First-principles data

## Mg8Sc8Sn8PN23 (P1)
DD-r2SCANH results
theoretical largest energy gap near the Fermi level: 3.312 eV
theoretical ε(lowest unoccupied) − ε(highest occupied): 3.312 eV

## Bi2Ge3O9 (P63/m), Si substituting for Bi, 1 in 4
HISS results
theoretical largest energy gap near the Fermi level: 3.544 eV
theoretical ε(lowest unoccupied) − ε(highest occupied): 3.544 eV
net spin magnetization integrated over the cell: 1 μB
largest on-site spin moment: 0.176 μB

## monoclinic SnPSe3 (No. 7), Te substitutional on Se (Te_{Se}) (site 6 of 6), 8.33% Te
LDA results
remark: doubtful: the cells may differ in a second way, such as a distortion that only some of them made, so their differences needn't come from the stated change
theoretical largest energy gap near the Fermi level: 1.038 eV
theoretical ε(lowest unoccupied) − ε(highest occupied): 1.038 eV
expt.: undoped SnPSe3 (Pc): band gap 2.0 eV (77 K)

## monoclinic In2GaAl3Sb6 (No. 3), Mg substitutional on In (Mg_{In}), 1 in 4
HSE06 results
theoretical largest energy gap near the Fermi level: 1.110 eV
theoretical ε(lowest unoccupied) − ε(highest occupied): 0.000 eV